C5H5ClIN in P21/m, no. 11, uniaxial [001] strain of -1.5% by r²SCAN+D3(BJ) -> directional harmonic mean hole mass ⟨1/mh*⟩⁻¹ 3.364 m0
CoNi5Cu4 in P4/mmm, no. 123, uniaxial [100] strain of -0.8% by PBEsol (remark: doubtful: the average over energy may be far from the value at the Fermi level itself, and can even change the other way) -> near-Fermi-level density of states (DOS, window half-width ≈ 0.2 eV) 1.082 states/eV per atom
CoPtNi2Si4 in I4mm, I4mm order with 20% unlike pairs by HISS -> calculated band-gap energy 0.00 eV
C6H4ClNO2 in P-1, no. 2, at p = 3 GPa by LDA -> electron effective mass 1.21 m0
wurtzite InSb by PET-MAD-S 1.6 (machine-learned potential) -> volume per atom 35.0 Å³ per atom [experiment: InSb (F-43m): volume = 34.12 Å³/atom (diffraction)]
TiAg in Fd-3m by rev-vdW-DF2 (remark: doubtful: it includes the strain energy of another functional's geometry) -> configurational energy (R-3m ordering taken as zero) 114.5 meV/atom
Ni2Pd4Co3In3 in P3m1, no. 156 by vdW-DF-C09 -> total magnetic moment per atom 0.43 μB/atom
MgMoIr2 in P4/mmm, no. 123 by PET-MAD-S 1.6 (machine-learned potential) -> lowest optical-branch frequency at the BZ center (negative for an imaginary mode) 108.3 cm⁻¹
SrI2 in R-3m, no. 166 by HSE06+D3 -> bulk modulus 8 GPa
NaMgBiI6 in P312, no. 149 by HSE06 -> volume per atom 40.4 Å³ per atom
Ti5Se4 in I4/m, no. 87, at p = 7.5 GPa by r2SCAN -> near-Fermi-level density of states (DOS, window half-width ≈ 0.2 eV) 0.638 states/eV per atom
FeSn2 in Fddd, no. 70 by BLYP -> total magnetic moment per atom 0.63 μB/atom